Relaxed structures from a DFT study of interstitial Ru in PbSe (Fm-3m)

They can include metastable forms and reference structures, such as a clean host or a free molecule. Learned potentials proposed many of the starting structures, and made any amorphous part.

A periodic cell (Pb27RuSe27, atomic moments summing to 1.7 μB), relaxed in r2SCAN+rVV10 with forces of up to 0.17 eV/Å left:
55
Lattice="9.2109 0 -9.2109 0 9.2109 -9.2109 9.2109 9.2109 0" pbc="T T T"
Pb 9.205 9.149 -18.354
Se 12.339 12.134 -15.365
Pb 18.397 15.339 -15.356
Se 9.222 9.261 -15.317
Pb 9.208 12.263 -15.278
Pb 12.278 15.261 -15.262
Se 15.271 15.303 -15.328
Pb 15.345 18.379 -15.316
Se 9.127 6.249 -12.263
Pb 9.206 9.215 -12.258
Se 12.291 9.225 -12.254
Pb 6.149 12.247 -12.279
Pb 12.252 12.266 -12.266
Pb 12.288 18.355 -12.253
Pb 6.134 6.103 -12.217
Se 6.147 9.178 -12.244
Se 9.233 12.281 -12.221
Se 15.298 12.255 -12.243
Pb 9.259 15.293 -12.248
Se 12.272 15.304 -12.209
Pb 12.445 6.267 -12.084
Pb 18.187 12.017 -12.021
Se 12.283 12.225 -9.267
Se 9.192 15.34 -9.28
Se 6.115 6.11 -9.189
Pb 9.224 6.109 -9.151
Se 3.063 9.159 -9.179
Pb 6.138 9.172 -9.18
Se 9.207 9.195 -9.175
Pb 12.265 9.174 -9.156
Se 15.341 9.181 -9.175
Pb 3.059 12.231 -9.187
Se 6.136 12.25 -9.171
Pb 15.308 12.24 -9.154
Pb 9.213 12.255 -9.171
Se 9.214 3.055 -9.099
Pb 3.087 6.085 -9.143
Se 12.262 6.088 -9.109
Pb 6.171 15.31 -9.139
Se 9.144 6.18 -6.151
Se 6.217 3.02 -6.106
Se 3.019 5.977 -6.052
Pb 6.162 6.095 -6.102
Se 12.287 9.049 -6.117
Pb 3.062 9.142 -6.11
Se 6.144 9.16 -6.1
Pb 9.211 9.185 -6.12
Pb 6.145 12.231 -6.133
Pb 12.293 12.17 -6.15
Se 9.258 12.317 -6.098
Ru 1.436 4.494 -4.153
Se 3.177 2.939 -3.056
Se 6.191 6.118 -3.06
Se 9.218 9.131 -3.034
Pb 6.126 9.162 -3.047

A periodic cell (Pb27RuSe27, charge -1, atomic moments summing to 0.9 μB), relaxed in r2SCAN+rVV10 with forces of up to 0.20 eV/Å left:
55
Lattice="9.2109 0 -9.2109 0 9.2109 -9.2109 9.2109 9.2109 0" pbc="T T T"
Se 12.362 12.368 -15.354
Se 15.351 15.323 -15.371
Pb 15.32 18.346 -15.387
Pb 9.211 6.125 -15.318
Se 9.263 9.238 -15.322
Pb 12.287 9.204 -15.331
Pb 9.254 12.275 -15.332
Pb 12.323 15.31 -15.268
Ru 14.458 13.292 -14.054
Pb 12.299 12.354 -12.352
Pb 12.241 6.138 -12.253
Se 9.173 6.177 -12.256
Pb 9.154 9.227 -12.307
Pb 18.396 12.312 -12.3
Se 6.106 9.226 -12.245
Se 12.256 9.212 -12.23
Se 9.107 12.309 -12.248
Pb 15.296 15.35 -12.234
Se 12.163 15.428 -12.181
Se 15.411 12.114 -12.115
Se 6.135 12.347 -9.377
Pb 6.09 9.161 -9.276
Pb 9.227 12.292 -9.291
Se 9.231 3.102 -9.192
Pb 12.255 3.112 -9.222
Pb 9.193 6.13 -9.195
Pb 15.316 6.111 -9.213
Pb 3.031 6.167 -9.159
Se 12.258 6.198 -9.186
Se 9.225 9.233 -9.178
Pb 12.24 9.228 -9.24
Se 15.363 9.217 -9.167
Pb 18.366 9.229 -9.233
Pb 15.298 12.261 -9.173
Se 9.203 15.396 -9.189
Se 6.132 6.163 -9.137
Se 3.086 9.25 -9.143
Se 12.284 12.327 -9.133
Pb 6.583 11.807 -6.528
Pb 3.163 3.068 -6.153
Pb 9.226 9.143 -6.157
Se 6.275 2.962 -6.141
Pb 6.134 6.006 -6.113
Se 3.046 6.223 -6.109
Se 9.185 6.183 -6.122
Se 6.152 8.929 -6.054
Se 12.31 9.277 -6.074
Se 9.45 12.364 -6.102
Pb 6.083 3.032 -3.138
Pb 6.067 9.099 -3.093
Pb 12.196 9.243 -3.056
Se 3.012 3.079 -3.01
Se 6.086 6.101 -3.026
Pb 9.154 6.156 -3.04
Se 9.19 9.234 -3.046

A periodic cell (Pb27RuSe27, charge +4, atomic moments summing to 3.3 μB), relaxed in r2SCAN+rVV10 with forces of up to 0.19 eV/Å left:
55
Lattice="9.2109 0 -9.2109 0 9.2109 -9.2109 9.2109 9.2109 0" pbc="T T T"
Pb 15.373 15.372 -18.41
Se 12.235 12.441 -15.422
Pb 18.396 15.362 -15.383
Se 9.201 9.204 -15.344
Se 15.221 15.239 -15.208
Ru 13.829 13.39 -13.832
Se 12.457 15.236 -12.43
Se 9.316 6.122 -12.302
Se 12.34 9.144 -12.315
Pb 9.226 9.174 -12.303
Se 6.185 9.349 -12.258
Pb 6.171 12.295 -12.268
Se 9.238 12.301 -12.299
Pb 9.242 15.376 -12.282
Se 15.43 12.452 -12.225
Pb 6.323 6.398 -12.119
Pb 12.057 11.994 -12.06
Se 12.326 6.111 -9.296
Pb 12.269 9.159 -9.257
Pb 12.269 15.36 -9.263
Se 9.23 3.073 -9.215
Pb 9.216 6.15 -9.227
Se 3.1 9.201 -9.246
Pb 6.14 9.172 -9.219
Se 9.234 9.206 -9.211
Se 15.362 9.211 -9.178
Se 6.144 12.297 -9.202
Pb 9.217 12.267 -9.226
Se 12.315 12.289 -9.232
Se 9.236 15.323 -9.21
Pb 6.17 3.039 -9.138
Se 6.142 6.119 -9.134
Pb 6.387 11.991 -6.385
Pb 12.117 6.391 -6.329
Pb 9.128 3.035 -6.179
Se 3.037 6.188 -6.196
Pb 3.011 9.159 -6.225
Pb 9.189 9.16 -6.174
Se 12.281 9.343 -6.166
Pb 12.254 12.281 -6.186
Se 6.095 3.056 -6.088
Pb 6.129 6.128 -6.141
Se 9.147 6.114 -6.12
Se 6.134 9.146 -6.103
Pb 15.32 9.184 -6.145
Se 9.21 12.292 -6.13
Pb 0.095 3.042 -3.063
Se 3.144 3.054 -3.138
Pb 3.096 6.126 -3.105
Se 9.265 9.214 -3.082
Pb 12.298 9.187 -3.122
Se 6.214 6.199 -3.022
Pb 6.19 9.184 -3.042
Pb 3.049 3.032 -0.108
Pb 9.202 9.18 -0.031

A periodic cell (Pb27RuSe27, charge +3, atomic moments summing to 0.8 μB), relaxed in r2SCAN+rVV10 with forces of up to 0.11 eV/Å left:
55
Lattice="9.2109 0 -9.2109 0 9.2109 -9.2109 9.2109 9.2109 0" pbc="T T T"
Pb 9.287 9.288 -18.368
Se 9.175 9.24 -15.379
Se 12.229 12.301 -15.411
Se 15.331 15.317 -15.359
Pb 9.274 6.203 -15.307
Pb 6.192 9.21 -15.302
Pb 9.259 12.334 -15.289
Pb 12.296 15.375 -15.289
Se 15.221 12.098 -12.373
Se 9.233 6.263 -12.308
Se 6.092 8.998 -12.335
Se 12.221 9.195 -12.311
Pb 12.285 12.253 -12.284
Se 12.321 15.326 -12.295
Pb 9.248 3.119 -12.24
Pb 6.163 6.08 -12.232
Pb 3.1 9.201 -12.231
Pb 9.258 9.267 -12.238
Se 8.982 12.53 -12.087
Ru 7.656 13.953 -10.345
Se 6.11 12.217 -9.419
Se 15.344 9.137 -9.261
Se 3.068 9.213 -9.252
Se 12.265 12.301 -9.272
Se 9.325 15.467 -9.308
Pb 6.225 3.077 -9.202
Se 9.197 3.155 -9.153
Se 6.23 6.09 -9.209
Se 12.382 6.149 -9.223
Pb 3.133 6.165 -9.178
Pb 9.257 6.179 -9.187
Pb 6.209 9.202 -9.201
Se 9.205 9.26 -9.223
Pb 12.339 9.259 -9.165
Pb 3.123 12.297 -9.18
Pb 9.434 12.126 -8.984
Pb 15.176 6.359 -8.943
Se 6.089 3.049 -6.295
Se 3.065 6.134 -6.164
Se 9.198 6.168 -6.222
Se 6.119 9.164 -6.219
Se 12.25 9.214 -6.18
Pb 3.107 3.084 -6.087
Pb 6.189 6.121 -6.133
Pb 3.12 9.217 -6.103
Pb 9.262 9.266 -6.062
Pb 6.142 12.234 -6.123
Se 9.137 12.322 -6.108
Pb 6.026 2.829 -3.254
Pb 9.382 6.357 -3.226
Se 2.953 3.079 -3.11
Pb 3.097 6.154 -3.064
Pb 6.161 9.141 -3.077
Se 9.143 9.345 -3.084
Se 6.242 5.799 -2.951

A periodic cell (Pb27RuSe27, charge +3, atomic moments summing to 0.8 μB), relaxed in r2SCAN+rVV10 with forces of up to 0.14 eV/Å left:
55
Lattice="9.2109 0 -9.2109 0 9.2109 -9.2109 9.2109 9.2109 0" pbc="T T T"
Pb 12.269 12.285 -18.398
Pb 6.157 9.2 -15.35
Se 9.202 9.22 -15.38
Pb 12.28 9.261 -15.355
Se 12.278 12.372 -15.351
Pb 9.199 6.165 -15.33
Pb 15.333 12.294 -15.342
Se 15.34 15.379 -15.25
Se 15.34 12.244 -12.384
Se 12.281 15.347 -12.388
Pb 6.154 6.128 -12.272
Se 9.222 6.099 -12.325
Pb 12.257 6.162 -12.28
Pb 3.078 9.188 -12.25
Se 6.124 9.174 -12.311
Pb 9.223 9.205 -12.275
Se 12.279 9.228 -12.306
Pb 6.167 12.218 -12.266
Se 9.216 12.272 -12.302
Pb 12.283 12.294 -12.301
Pb 9.191 15.34 -12.253
Pb 18.386 12.249 -12.247
Pb 15.51 12.067 -9.376
Pb 12.127 15.531 -9.443
Se 6.193 12.086 -9.281
Se 9.295 3.033 -9.219
Pb 9.201 6.133 -9.228
Se 12.153 6.2 -9.247
Se 15.331 9.019 -9.225
Pb 6.154 9.123 -9.216
Se 9.2 9.172 -9.226
Pb 12.286 9.213 -9.226
Se 3.062 9.292 -9.23
Pb 9.199 12.22 -9.237
Pb 6.159 15.288 -9.231
Se 9.128 15.284 -9.222
Pb 9.207 18.385 -9.208
Se 12.431 12.422 -9.109
Se 5.888 5.81 -8.969
Ru 4.324 4.522 -7.312
Se 6.102 3.117 -6.307
Se 9.264 6.124 -6.182
Pb 12.312 6.188 -6.169
Se 3.018 6.269 -6.17
Se 6.128 9.266 -6.167
Pb 9.212 3.07 -6.149
Pb 9.188 9.182 -6.136
Se 12.265 9.294 -6.15
Se 9.205 12.276 -6.143
Pb 6.368 6.33 -5.971
Pb 11.997 12.049 -5.853
Se 3.053 3.071 -3.065
Se 9.197 9.187 -3.089
Se 6.117 6.077 -3.019
Pb 6.149 9.172 -3.049

A periodic cell (Pb27RuSe27, charge +1, atomic moments summing to 2.5 μB), relaxed in r2SCAN+rVV10:
55
Lattice="9.2109 0 -9.2109 0 9.2109 -9.2109 9.2109 9.2109 0" pbc="T T T"
Pb 12.186 9.197 -15.406
Pb 9.292 12.118 -15.45
Se 9.215 9.125 -15.331
Se 12.329 12.25 -15.336
Se 15.35 15.313 -15.349
Pb 15.311 15.303 -12.357
Se 9.241 6.208 -12.251
Se 6.164 9.137 -12.274
Pb 9.167 9.223 -12.322
Se 12.305 9.199 -12.263
Se 15.334 12.233 -12.267
Pb 12.225 12.252 -12.309
Pb 18.379 12.285 -12.324
Se 9.156 12.388 -12.336
Se 12.333 15.337 -12.254
Pb 6.038 12.121 -12.192
Pb 9.293 15.426 -12.195
Se 6.171 6.123 -9.275
Pb 9.168 6.126 -9.261
Pb 6.08 9.203 -9.299
Pb 12.217 9.19 -9.265
Pb 9.178 12.249 -9.263
Pb 12.193 15.323 -9.292
Se 9.213 3.061 -9.228
Se 12.304 6.119 -9.186
Se 3.092 9.189 -9.189
Se 9.227 9.195 -9.188
Se 15.37 9.187 -9.202
Pb 15.302 12.243 -9.249
Se 6.156 12.254 -9.166
Se 12.289 12.267 -9.203
Se 9.236 15.334 -9.158
Pb 5.821 6.348 -6.453
Pb 12.222 6.099 -6.195
Pb 9.149 9.175 -6.2
Pb 15.285 9.17 -6.198
Se 9.228 12.222 -6.159
Pb 12.237 12.236 -6.185
Pb 6.097 12.269 -6.181
Pb 9.129 15.294 -6.176
Se 6.155 2.983 -6.131
Se 2.999 6.116 -6.109
Se 9.234 6.117 -6.119
Se 6.143 9.214 -6.138
Se 12.289 9.183 -6.12
Ru 7.4 4.833 -4.867
Se 3.054 3.064 -3.067
Pb 3.019 6.126 -3.107
Pb 6.08 9.183 -3.13
Pb 12.217 9.202 -3.134
Se 9.229 9.275 -3.054
Se 6.164 6.133 -3.039
Pb 3.013 3.039 -0.052
Pb 6.076 6.1 -0.051
Pb 9.143 9.202 -0.061

A periodic cell (Pb27RuSe27, atomic moments summing to 1.7 μB), relaxed in r2SCAN+rVV10 with forces of up to 0.20 eV/Å left:
55
Lattice="9.2109 0 -9.2109 0 9.2109 -9.2109 9.2109 9.2109 0" pbc="T T T"
Pb 15.371 15.312 -18.301
Se 12.138 12.393 -15.507
Se 9.129 9.225 -15.441
Pb 12.262 9.328 -15.384
Pb 15.302 12.31 -15.36
Se 15.267 15.367 -15.362
Pb 9.253 6.161 -15.319
Pb 6.169 9.223 -15.246
Ru 14.306 10.269 -13.335
Se 9.174 12.273 -12.364
Se 12.274 15.372 -12.376
Se 9.194 6.125 -12.35
Pb 3.19 9.226 -12.273
Pb 9.242 9.216 -12.251
Se 12.28 9.152 -12.332
Pb 12.289 12.313 -12.346
Se 15.396 12.264 -12.254
Pb 9.345 15.319 -12.279
Pb 6.211 6.131 -12.219
Se 6.194 9.156 -12.239
Pb 6.206 12.219 -12.222
Se 9.146 3.055 -9.29
Pb 12.273 3.114 -9.255
Se 12.217 6.15 -9.301
Se 2.992 9.224 -9.306
Se 9.139 9.208 -9.299
Se 6.066 12.265 -9.256
Se 12.22 12.299 -9.309
Se 9.145 15.346 -9.291
Se 6.081 6.12 -9.238
Pb 9.249 6.142 -9.187
Pb 3.12 6.157 -9.186
Pb 6.19 9.217 -9.191
Pb 12.296 9.249 -9.178
Pb 9.242 12.303 -9.192
Pb 6.131 3.059 -9.138
Pb 0.074 9.221 -9.149
Se 15.191 9.208 -8.976
Pb 3.061 3.111 -6.159
Pb 9.185 3.113 -6.17
Se 9.132 6.149 -6.213
Se 3.003 6.166 -6.219
Pb 12.288 6.225 -6.15
Se 6.097 9.154 -6.15
Se 12.207 9.25 -6.229
Se 9.121 12.302 -6.213
Se 6.05 3.087 -6.145
Pb 6.149 6.12 -6.066
Pb 9.257 9.255 -6.141
Se 3.069 3.089 -3.172
Se 9.46 9.217 -3.236
Pb 0.089 3.058 -3.101
Se 6.105 5.975 -3.117
Pb 3.157 6.112 -3.075
Pb 6.677 8.799 -2.55

A periodic cell (Pb27RuSe27, charge +2, atomic moments summing to 1.7 μB), relaxed in r2SCAN+rVV10 with forces of up to 0.20 eV/Å left:
55
Lattice="9.2109 0 -9.2109 0 9.2109 -9.2109 9.2109 9.2109 0" pbc="T T T"
Pb 15.372 15.363 -18.407
Se 12.182 12.467 -15.476
Pb 18.383 15.356 -15.39
Se 9.201 9.212 -15.338
Se 15.228 15.235 -15.202
Ru 13.834 13.378 -13.825
Se 12.456 15.234 -12.423
Se 9.339 6.135 -12.292
Se 12.345 9.138 -12.307
Pb 9.217 9.165 -12.314
Se 6.195 9.375 -12.25
Se 9.279 12.29 -12.281
Pb 9.245 15.369 -12.283
Pb 6.289 6.341 -12.153
Se 15.487 12.486 -12.167
Pb 12.112 12.006 -12.121
Se 12.325 6.124 -9.315
Pb 12.263 9.147 -9.265
Se 12.305 12.277 -9.267
Pb 12.264 15.351 -9.271
Pb 6.14 3.053 -9.164
Se 9.235 3.075 -9.21
Pb 9.21 6.108 -9.231
Se 3.109 9.207 -9.247
Pb 6.13 9.16 -9.225
Se 9.242 9.209 -9.204
Se 15.373 9.215 -9.164
Se 6.164 12.284 -9.165
Pb 9.217 12.259 -9.227
Se 9.239 15.339 -9.206
Se 6.152 6.129 -9.106
Pb 12.136 6.317 -6.304
Pb 6.325 12.002 -6.331
Pb 9.159 3.053 -6.151
Se 3.008 6.222 -6.227
Pb 9.181 9.149 -6.18
Pb 3.008 9.19 -6.227
Se 12.281 9.359 -6.163
Pb 12.269 12.304 -6.176
Se 6.084 3.036 -6.074
Pb 6.103 6.093 -6.128
Se 9.127 6.129 -6.12
Se 6.139 9.135 -6.101
Pb 15.306 9.167 -6.148
Se 9.178 12.283 -6.143
Se 3.16 3.037 -3.15
Pb 0.066 3.059 -3.096
Pb 6.156 3.106 -3.077
Pb 3.105 6.097 -3.128
Pb 6.179 9.204 -3.051
Se 9.28 9.221 -3.073
Pb 12.297 9.169 -3.139
Se 6.25 6.237 -2.985
Pb 3.079 3.047 -0.078
Pb 9.196 9.201 -0.036

A periodic cell (Pb27RuSe27, atomic moments summing to 1.7 μB), relaxed in r2SCAN+rVV10 with forces of up to 0.17 eV/Å left:
55
Lattice="9.2109 0 -9.2109 0 9.2109 -9.2109 9.2109 9.2109 0" pbc="T T T"
Se 12.25 12.273 -15.387
Se 9.244 9.217 -15.284
Pb 15.36 12.233 -15.286
Se 15.362 15.387 -15.304
Ru 13.333 14.272 -14.292
Pb 9.184 9.183 -12.309
Se 12.375 9.18 -12.269
Pb 6.162 12.229 -12.264
Pb 12.347 12.236 -12.267
Pb 15.384 15.228 -12.25
Pb 9.177 15.301 -12.286
Se 12.335 15.4 -12.265
Se 9.307 6.119 -12.195
Se 6.22 9.176 -12.206
Se 9.312 12.254 -12.216
Se 15.507 12.159 -12.131
Se 12.45 6.128 -9.442
Pb 9.15 6.125 -9.27
Pb 12.271 9.234 -9.329
Pb 6.17 3.016 -9.166
Se 3.142 9.22 -9.18
Pb 6.11 9.181 -9.237
Pb 9.193 12.246 -9.229
Se 12.366 12.283 -9.162
Pb 6.137 15.301 -9.248
Pb 12.247 15.333 -9.227
Se 9.292 3.083 -9.134
Se 6.23 6.117 -9.12
Se 9.291 9.208 -9.136
Se 15.423 9.194 -9.123
Se 6.211 12.252 -9.118
Se 9.296 15.348 -9.13
Pb 11.759 6.528 -6.653
Pb 6.032 6.105 -6.152
Se 3.026 6.178 -6.179
Pb 3.013 9.199 -6.196
Pb 12.231 12.328 -6.188
Pb 9.188 15.332 -6.172
Pb 9.136 3.07 -6.114
Se 6.155 9.17 -6.053
Pb 9.089 9.229 -6.15
Pb 15.28 9.215 -6.133
Se 12.33 9.359 -6.095
Se 9.262 12.278 -6.061
Se 6.157 3.03 -6.044
Se 8.971 6.122 -5.976
Pb 3.061 6.112 -3.173
Se 3.175 3.041 -3.059
Pb 6.152 9.113 -3.061
Pb 12.289 9.223 -3.139
Pb 0.047 3.018 -3.038
Se 6.229 6.091 -2.986
Se 9.305 9.196 -3.004
Pb 3.095 3.068 -0.071
Pb 9.185 9.204 -0.025

A periodic cell (Pb27RuSe27, charge +1, atomic moments summing to 2.5 μB), relaxed in r2SCAN+rVV10:
55
Lattice="9.2109 0 -9.2109 0 9.2109 -9.2109 9.2109 9.2109 0" pbc="T T T"
Se 9.249 9.203 -15.305
Se 12.328 12.213 -15.313
Se 15.411 15.349 -15.3
Ru 13.574 14.066 -14.056
Pb 9.178 9.212 -12.321
Pb 15.336 9.228 -12.296
Se 9.226 12.287 -12.251
Pb 18.389 12.261 -12.291
Se 15.332 12.396 -12.302
Se 9.296 6.138 -12.232
Pb 6.255 6.219 -12.164
Se 12.339 9.146 -12.249
Se 6.191 9.284 -12.234
Pb 12.205 12.13 -12.177
Se 12.336 15.355 -12.222
Pb 9.147 6.125 -9.272
Se 12.34 6.141 -9.253
Pb 12.245 9.22 -9.282
Se 9.249 3.073 -9.176
Se 3.119 9.203 -9.176
Pb 6.099 9.211 -9.243
Se 9.263 9.206 -9.161
Se 15.397 9.209 -9.16
Se 6.173 12.285 -9.196
Pb 9.175 12.263 -9.245
Pb 15.34 12.261 -9.241
Se 9.265 15.346 -9.159
Pb 12.246 15.324 -9.235
Se 6.192 6.137 -9.127
Se 12.327 12.272 -9.141
Pb 11.991 6.37 -6.429
Pb 9.191 3.042 -6.163
Pb 3.033 9.183 -6.176
Pb 9.14 9.219 -6.174
Pb 15.316 9.191 -6.172
Pb 6.247 12.13 -6.214
Pb 12.259 12.29 -6.164
Pb 9.186 15.325 -6.173
Se 6.188 3.03 -6.126
Se 3.101 6.121 -6.113
Pb 6.085 6.1 -6.148
Se 9.169 6.139 -6.085
Se 6.177 9.142 -6.088
Se 12.315 9.235 -6.114
Se 9.287 12.271 -6.098
Pb 6.123 3.082 -3.088
Pb 3.06 6.103 -3.127
Pb 9.189 6.134 -3.079
Pb 12.248 9.194 -3.107
Se 3.087 3.035 -3.03
Se 6.201 6.216 -3.012
Se 9.264 9.211 -3.027
Pb 3.045 3.043 -0.02
Pb 6.13 6.133 -0.022
Pb 9.173 9.199 -0.034

A periodic cell (Pb64RuSe64, atomic moments summing to 1.8 μB), relaxed in r2SCAN+rVV10 with forces of up to 0.10 eV/Å left:
129
Lattice="-12.2813 0 12.2813 0 12.2813 12.2813 -12.2813 12.2813 0" pbc="T T T"
Pb -9.199 9.221 0.087
Pb -6.12 3.074 3.08
Se -3.051 3.075 3.086
Se -6.115 6.141 3.058
Pb -9.189 6.151 3.102
Pb -12.273 9.22 3.096
Se -9.189 9.215 3.148
Pb -6.134 9.209 3.105
Pb -15.339 12.288 3.09
Se -12.263 12.287 3.093
Se -6.125 3.051 6.149
Se -3.03 6.148 6.149
Pb -9.199 3.114 6.157
Pb -6.129 6.143 6.153
Pb -12.268 6.159 6.162
Se -9.169 6.155 6.163
Pb -15.354 9.204 6.167
Se -12.274 9.22 6.176
Pb -9.206 9.224 6.167
Se -6.129 9.191 6.181
Pb -3.099 9.221 6.165
Pb -18.422 12.267 6.163
Se -15.339 12.284 6.159
Pb -12.274 12.292 6.156
Se -9.192 12.288 6.162
Pb -6.143 12.285 6.163
Pb -15.342 15.359 6.153
Se -12.265 15.365 6.158
Pb -9.205 0.07 9.214
Pb -12.274 3.095 9.229
Se -9.2 3.126 9.227
Pb -6.139 3.101 9.215
Pb -15.354 6.168 9.211
Se -12.285 6.159 9.232
Pb -9.198 6.168 9.226
Se -6.136 6.169 9.203
Pb -3.082 6.167 9.222
Se -15.219 9.223 9.23
Pb -12.244 9.219 9.228
Se -9.155 9.204 9.226
Pb -6.126 9.229 9.235
Se -3.072 9.238 9.239
Pb -0.03 9.229 9.229
Se -18.42 12.344 9.227
Pb -15.332 12.309 9.227
Se -12.273 12.306 9.232
Pb -9.193 12.266 9.218
Se -6.124 12.315 9.229
Pb -12.289 15.345 9.222
Se -9.19 15.26 9.219
Se -15.332 15.369 9.227
Se -12.32 18.455 9.234
Pb -18.281 9.319 9.313
Pb -9.331 18.268 9.345
Pb -15.34 3.091 12.295
Se -12.267 3.088 12.3
Pb -18.42 6.167 12.271
Se -15.341 6.156 12.289
Pb -12.268 6.152 12.297
Se -9.197 6.159 12.295
Pb -6.137 6.165 12.288
Pb -15.332 9.224 12.306
Se -12.26 9.227 12.316
Pb -9.194 9.215 12.255
Se -6.119 9.227 12.322
Pb -24.548 12.294 12.293
Se -21.478 12.304 12.304
Pb -18.418 12.307 12.305
Se -15.334 12.298 12.302
Pb -12.27 12.299 12.299
Se -9.193 12.297 12.307
Pb -6.122 12.298 12.298
Se -3.053 12.3 12.304
Pb -9.194 15.344 12.304
Pb -21.482 15.37 12.294
Se -18.405 15.365 12.293
Pb -15.339 15.366 12.297
Se -12.264 15.369 12.297
Se -6.124 15.372 12.292
Se -15.338 18.439 12.293
Pb -12.29 18.443 12.316
Se -9.194 18.444 12.341
Pb -15.341 21.515 12.304
Se -12.267 21.509 12.32
Se -18.407 9.221 12.352
Pb -12.3 9.212 15.34
Se -9.182 9.212 15.288
Pb -9.194 12.314 15.332
Se -18.391 18.421 15.309
Pb -15.334 6.143 15.362
Se -12.255 6.147 15.376
Se -15.326 9.216 15.375
Pb -21.482 12.292 15.369
Se -18.404 12.284 15.368
Pb -15.338 12.291 15.367
Se -12.261 12.286 15.375
Se -6.121 12.282 15.372
Pb -18.408 15.349 15.358
Pb -24.547 15.36 15.369
Se -21.475 15.35 15.361
Se -15.334 15.357 15.367
Pb -12.27 15.358 15.364
Se -9.194 15.355 15.362
Pb -21.459 18.425 15.372
Pb -15.327 18.43 15.36
Se -12.254 18.429 15.374
Pb -18.402 21.483 15.377
Se -15.323 21.498 15.378
Pb -9.376 9.389 18.232
Se -15.336 12.288 18.442
Pb -12.308 12.322 18.444
Se -9.196 12.34 18.448
Se -18.398 15.304 18.43
Pb -21.466 15.369 18.436
Pb -15.338 15.358 18.439
Se -12.264 15.363 18.438
Pb -24.534 18.437 18.445
Se -21.403 18.432 18.433
Pb -18.374 18.391 18.386
Se -15.278 18.422 18.429
Se -12.319 9.223 18.46
Se -18.429 21.432 18.468
Ru -20.296 20.24 20.157
Se -18.453 18.48 21.433
Pb -15.344 12.306 21.516
Se -12.274 12.309 21.513
Pb -18.411 15.38 21.49
Se -15.333 15.373 21.508
Se -21.584 21.637 21.691

A periodic cell (Pb64RuSe64, charge +2, atomic moments summing to 1.7 μB), relaxed in r2SCAN+rVV10:
129
Lattice="-12.2813 0 12.2813 0 12.2813 12.2813 -12.2813 12.2813 0" pbc="T T T"
Se -3.082 3.058 3.071
Pb -0.016 3.064 3.064
Pb -9.221 6.135 3.133
Se -6.144 6.126 3.059
Pb -3.078 6.123 3.065
Se -9.233 9.214 3.06
Pb -6.161 9.196 3.098
Se -12.299 12.278 3.068
Pb -9.238 12.283 3.057
Se -6.157 2.992 6.144
Pb -3.082 3.045 6.128
Pb -12.271 6.132 6.137
Pb -6.134 6.124 6.114
Se -3.067 6.125 6.138
Pb -0.008 6.133 6.123
Se -9.193 6.161 6.097
Se -12.369 9.204 6.147
Pb -9.239 9.225 6.114
Pb -3.11 9.196 6.149
Pb -12.32 12.279 6.125
Se -9.235 12.284 6.133
Pb -6.164 12.252 6.144
Se -12.29 15.351 6.142
Se -6.193 9.17 6.185
Se -15.379 12.263 6.153
Pb -9.206 0.038 9.19
Se -9.212 3.106 9.2
Pb -6.155 3.094 9.209
Pb -9.23 6.138 9.209
Pb -3.145 6.141 9.211
Pb -15.322 6.157 9.197
Se -12.246 6.155 9.202
Se -6.109 6.166 9.183
Se -15.286 9.229 9.232
Pb -12.269 9.214 9.211
Pb -6.129 9.235 9.221
Se -3.067 9.216 9.227
Se -9.195 9.251 9.186
Pb -9.224 12.216 9.206
Pb -15.338 12.309 9.208
Se -12.275 12.281 9.209
Se -6.148 12.292 9.22
Pb -3.08 12.287 9.219
Se -18.414 12.357 9.223
Pb -12.354 15.292 9.213
Se -15.364 15.366 9.213
Se -9.226 15.4 9.212
Se -12.241 18.416 9.216
Pb -18.272 9.379 9.374
Pb -9.462 18.181 9.443
Se -9.208 6.154 12.237
Se -9.222 18.418 12.229
Se -12.288 3.075 12.278
Pb -9.233 3.062 12.285
Pb -18.415 6.142 12.273
Se -15.36 6.148 12.271
Pb -12.304 6.132 12.288
Pb -6.147 6.142 12.255
Pb -15.338 9.206 12.328
Se -12.288 9.21 12.282
Pb -9.224 9.216 12.254
Se -21.5 12.286 12.265
Pb -18.439 12.307 12.318
Se -15.365 12.277 12.283
Pb -12.307 12.285 12.294
Se -9.221 12.284 12.26
Pb -6.145 12.289 12.295
Se -3.08 12.283 12.288
Pb -0.013 12.286 12.281
Pb -15.363 15.338 12.296
Pb -9.228 15.29 12.335
Se -18.437 15.355 12.279
Se -12.293 15.354 12.283
Se -6.153 15.358 12.277
Pb -3.081 15.356 12.28
Se -15.359 18.423 12.266
Pb -12.351 18.419 12.337
Pb -15.358 21.502 12.301
Se -12.285 21.494 12.283
Se -18.429 9.213 12.363
Se -6.151 9.21 12.361
Pb -9.207 6.15 15.31
Pb -12.338 9.203 15.329
Se -9.232 9.223 15.28
Pb -9.227 12.303 15.316
Pb -18.44 15.306 15.324
Pb -12.31 15.331 15.348
Pb -6.144 15.331 15.343
Se -21.503 15.358 15.348
Se -9.224 15.362 15.348
Se -18.414 18.408 15.278
Pb -15.336 18.416 15.32
Pb -12.314 21.501 15.349
Se -12.277 6.139 15.355
Se -15.374 9.2 15.367
Pb -6.169 9.193 15.35
Se -18.44 12.266 15.361
Pb -15.368 12.271 15.353
Se -12.297 12.275 15.353
Se -6.163 12.264 15.365
Se -15.367 15.343 15.358
Se -12.273 18.418 15.353
Se -15.376 21.476 15.37
Pb -15.377 24.544 15.365
Pb -9.387 9.364 18.258
Pb -18.277 18.255 18.254
Se -12.368 9.206 18.426
Se -15.377 12.265 18.428
Pb -12.342 12.296 18.421
Se -9.234 12.347 18.402
Pb -6.175 12.27 18.439
Se -18.435 15.279 18.421
Pb -15.346 15.3 18.425
Se -12.297 15.348 18.424
Pb -21.507 15.352 18.4
Pb -9.232 15.37 18.415
Se -15.289 18.404 18.408
Se -21.459 18.455 18.367
Pb -15.369 21.472 18.442
Se -18.653 21.267 18.645
Ru -20.195 19.729 20.189
Pb -12.286 9.224 21.492
Se -12.278 12.283 21.49
Pb -12.306 15.347 21.498
Pb -18.42 15.36 21.487
Se -15.363 15.363 21.49
Se -18.377 18.46 21.453
Se -21.462 21.543 21.456
Pb -21.503 21.508 24.55
